DFT results

Compound, Space group, System, Theory, Remark, Result, experimental value
trigonal AlScN2, P-3m1, "Sn-on-Sc substitution (Sn_Sc) (site 1 of 2), 1-in-12 replacement", r2SCAN meta-GGA, -, unit-cell parameter a 3.024 Å; c lattice constant 14.90 Å; mean distance between the dopant and its 6 nearest neighbours 2.189 Å; relative variation of the volume per atom 0.184 %, -
rhombohedral AgCl (silver(I) chloride), R-3m, "S-on-Cl substitution (S_Cl), 6.25% S doping, -3% biaxial strain in the (111) plane", DFT (PBE), -, unit-cell parameter a 3.845 Å; c lattice constant 10.23 Å; mean distance between the dopant and its 6 nearest neighbours 2.563 Å; relative variation of the volume per atom 0.863 %, -
rock-salt indium(III) nitride, -, "W-on-In substitution (W_In), 1-in-16 replacement", DFT (PBEsol), -, unit-cell parameter a 4.660 Å; mean distance between the dopant and its 6 nearest neighbours 2.130 Å; relative variation of the volume per atom 1.294 %, -
2H-molybdenum(IV) sulfide, P63/mmc, "Cl-on-S substitution (Cl_S), +1.5% (0001) epitaxial strain, dopant fraction 1/16", PBE+D3(BJ), -, unit-cell parameter a 3.195 Å; c lattice constant 12.02 Å; mean distance between the dopant and its 3 nearest neighbours 2.521 Å; relative variation of the volume per atom 0.056 %, -
triclinic ZnTiO3 (zinc metatitanate), P-1, "Mg-on-Zn substitution (Mg_Zn), 1-in-6 replacement", DFT (PBEsol), -, unit-cell parameter a 3.166 Å; unit-cell edge length b 5.812 Å; c lattice constant 6.595 Å; mean distance between the dopant and its 6 nearest neighbours 2.107 Å; relative variation of the volume per atom -0.117 %, -
trigonal Ga4CaBaP4, P-3m1, -, DFT (PBE), -, unit-cell parameter a 3.934 Å; c lattice constant 17.04 Å, -
trigonal In3P2As, P3m1, -, DFT (PBEsol), -, unit-cell parameter a 4.206 Å; c lattice constant 10.30 Å; mass per unit volume 5.063 g/cm^3; avg. NN distance rNN 2.559 Å; shortest interatomic distance 2.545 Å, -
cubic CoHfSi, F-43m, -, DFT (PBEsol), -, unit-cell parameter a 5.722 Å, -
rhombohedral CoFeSi4, R-3m, -, DFT (PBEsol), -, unit-cell parameter a 3.769 Å; c lattice constant 18.43 Å; mass per unit volume 4.988 g/cm^3; avg. NN distance rNN 2.306 Å; shortest interatomic distance 2.306 Å, -
InAs, P3m1, "C substituting for As, 1 in 18", DFT (PBEsol), -, unit-cell parameter a 4.249 Å; c lattice constant 6.991 Å; mean distance between the dopant and its 4 nearest neighbours 2.216 Å; relative variation of the volume per atom -3.319 %, -
tetragonal ZrSiS (zirconium silicon sulfide), P4/nmm, -, r2SCAN meta-GGA, -, unit-cell parameter a 3.548 Å; c lattice constant 8.153 Å, "a = 3.544, c = 8.055 Å (tetragonal layered, powder XRD)"
rhombohedral Cd2AsBr, R3m, "Ga-on-Cd substitution (Ga_Cd) (3-fold site), 1-in-14 replacement", DFT-LDA, -, unit-cell parameter a 4.358 Å; c lattice constant 20.99 Å; mean distance between the dopant and its 3 nearest neighbours 2.387 Å; relative variation of the volume per atom -1.148 %, -
Ba2FeNbO6, P4/mmm, -, DFT (PBEsol), not the ground state, unit-cell parameter a 3.985 Å; c lattice constant 8.204 Å, -
tetragonal ZrGeO4 (zirconium orthogermanate), I-4m2, -, DFT-LDA, -, unit-cell parameter a 3.788 Å; c lattice constant 10.20 Å, -
Ag3In2BiO6, C2/m, "Ti substituting for In, 1 in 6", DFT (PBEsol), -, unit-cell parameter a 5.828 Å; unit-cell edge length b 10.10 Å; c lattice constant 6.603 Å; mean distance between the dopant and its 6 nearest neighbours 2.004 Å; relative variation of the volume per atom -1.400 %, -
monoclinic InScSi2O7, C2, "Zn-on-In substitution (Zn_In), 1-in-4 replacement", r2SCAN meta-GGA, -, unit-cell parameter a 6.549 Å; unit-cell edge length b 8.557 Å; c lattice constant 4.710 Å; mean distance between the dopant and its 6 nearest neighbours 2.153 Å; relative variation of the volume per atom -0.664 %, -
trigonal Cr2SiTe6, P-3m1, -, rev-vdW-DF2, -, unit-cell parameter a 3.814 Å; c lattice constant 18.52 Å, -
trigonal TiZrN2, P3m1, "Hf-on-Zr substitution (Hf_Zr), 1-in-9 replacement", DFT (PBEsol), -, unit-cell parameter a 3.043 Å; c lattice constant 5.252 Å; mean distance between the dopant and its 6 nearest neighbours 2.217 Å; relative variation of the volume per atom -0.168 %, -
B2 FeCo, Pm-3m, -, DFT (PBEsol), -, unit-cell parameter a 2.811 Å; mass per unit volume 8.583 g/cm^3; avg. NN distance rNN 2.434 Å; shortest interatomic distance 2.434 Å, "a = 2.856 Å, density = 8.23 g/cm³ (wairauite, calculated from X-ray cell)"
ilmenite nickel titanium oxide, -, -, DFT (PBEsol), -, unit-cell parameter a 5.006 Å; c lattice constant 13.56 Å; mass per unit volume 5.234 g/cm^3; avg. NN distance rNN 1.904 Å; shortest interatomic distance 1.876 Å, "a = 5.031, c = 13.788 Å (ilmenite, 298 K), density = 5.097 g/cm³"
RuRhAl2, P4/mmm, -, DFT (PBE), -, unit-cell parameter a 3.002 Å; c lattice constant 12.01 Å; mass per unit volume 7.914 g/cm^3; avg. NN distance rNN 2.581 Å; shortest interatomic distance 2.568 Å, -
In2GaAlO6, P-6m2, "Si substituting for Al, 1 in 4", DFT (PBEsol), -, unit-cell parameter a 3.304 Å; c lattice constant 11.99 Å; mean distance between the dopant and its 5 nearest neighbours 1.774 Å; relative variation of the volume per atom 0.685 %, -
L10 CuNi, -, "Zn-on-Cu substitution (Zn_Cu), 1-in-16 replacement", DFT (PBEsol), -, unit-cell parameter a 2.478 Å; c lattice constant 3.525 Å; mean distance between the dopant and its 12 nearest neighbours 2.493 Å; relative variation of the volume per atom 0.420 %, -
trigonal Cd3SSe2, P-3m1, "Al-on-Cd substitution (Al_Cd) (next to 6 Se), 1-in-12 replacement", DFT (PBE), -, unit-cell parameter a 3.977 Å; c lattice constant 9.739 Å; mean distance between the dopant and its 6 nearest neighbours 2.680 Å; relative variation of the volume per atom -1.278 %, -
GeSi9, I-4, "B substituting for Si (site 1 of 3), 1 in 27", r2SCAN meta-GGA, -, unit-cell parameter a 8.558 Å; c lattice constant 5.389 Å; mean distance between the dopant and its 4 nearest neighbours 2.067 Å; relative variation of the volume per atom -3.010 %, -
tetragonal MgO (magnesia), I4/mmm, "P-on-O substitution (P_O), +0.8% (001) epitaxial strain, dopant fraction 1/27", DFT (PBE), -, unit-cell parameter a 3.032 Å; c lattice constant 4.329 Å; mean distance between the dopant and its 6 nearest neighbours 2.335 Å; relative variation of the volume per atom 2.309 %, -
Ruddlesden–Popper Zr2Ba3O7, -, "P-on-O substitution (P_O) (site 3 of 3), 1-in-14 replacement", r2SCAN meta-GGA, -, unit-cell parameter a 4.214 Å; c lattice constant 22.92 Å; d_avg (doped site to nearest atom) 2.680 Å; relative variation of the volume per atom 5.361 %, -
B2 CoHf, -, -, DFT (PBEsol), not the ground state, unit-cell parameter a 3.123 Å; mass per unit volume 12.94 g/cm^3; avg. NN distance rNN 2.705 Å; shortest interatomic distance 2.705 Å, "a = 3.165 Å (primitive cubic, powder, mechanically alloyed)"
half-Heusler zirconium nickel stannide, -, "Cu-on-Ni substitution (Cu_Ni), with 12.5% copper", DFT (PBEsol), -, unit-cell parameter a 6.080 Å; mean distance between the dopant and its 8 nearest neighbours 2.666 Å; relative variation of the volume per atom 0.504 %, -
Ga2SeS, -, two-dimensional (2D) nanosheet, DFT (PBE), -, unit-cell parameter a 3.723 Å; avg. NN distance rNN 2.428 Å; thickness t measured between outermost atomic centres 4.722 Å; average nearest-neighbor distance around Ga (CN = 4) 2.438 Å, -
epsilon-FeSi-type nickel monosilicide, -, -, DFT (PBEsol), -, unit-cell parameter a 4.469 Å, -
Sn2LiAs2, -, "film with its surfaces parallel to the (11-20) planes, approximately 8 Å thick", DFT (PBEsol), -, unit-cell parameter a 6.900 Å; unit-cell edge length b 8.615 Å; avg. NN distance rNN 2.664 Å; thickness t measured between outermost atomic centres 6.086 Å, -